Experiment gives Ba2Mg(BO3)2 (R-3m) a volume of 12.38 Å³/atom (diffraction). r²SCAN0 gives Ba2Mg(BO3)2 (R-3m) a V/N of 12.3 Å^3/atom.

r²SCAN predicts that Bi2SbTe3 (P-3m1) has a V/N of 35.3 Å^3/atom.

r²SCAN gives In6Ga (Pbcm) a V/N of 25.4 Å^3/atom.

rev-vdW-DF2 gives PtO2 (Cmce) a V/N of 12.3 Å^3/atom.

r²SCAN gives Ba6IrAu (C2) a V/N of 52.7 Å^3/atom.

r²SCAN+U predicts that CrWO4 (Cmmm) has a V/N of 10.7 Å^3/atom.

r²SCAN+rVV10 gives ordered AgGa0.5Al0.5Se2 (I-4) a V/N of 24.4 Å^3/atom.

r²SCAN+rVV10 predicts that Cs4MgSb2 (R-3m) has a V/N of 55.3 Å^3/atom.